| Formula | Symmetry | System | lab value | Theory | Remark | Volume [Å³ per atom] |
|---|---|---|---|---|---|---|
| Cd₂SnS₂Se | #156 | - | - | PET-OMat-S (machine-learned potential) | - | 23 |
| GaAl₅P₅As | #8 | at p = 3 GPa | - | PET-OMat-S (machine-learned potential) | - | 21 |
| Ag2Ni3Zn | P4/mmm | - | - | DFT-r2SCAN | - | 13 |
| BaSnS₃ | #167 | - | - | MS1 | - | 26 |
| Ruddlesden-Popper Ba₂SnO₄ | - | - | volume 16.17 Å³/atom (diffraction) | PBEsol0 | - | 16 |
| PdGa₃ | #63 | - | - | DFT-PBEsol | doubtful: it relaxed to a cell whose proportions differ from the given one's by over 8% | 16 |
| NiCu₂Al | #123 | - | - | EAM (force field) | - | 13 |
| SrHfO3 | Cmcm | -1.5% biaxial strain in the (001) plane | - | optB88-vdW | - | 13 |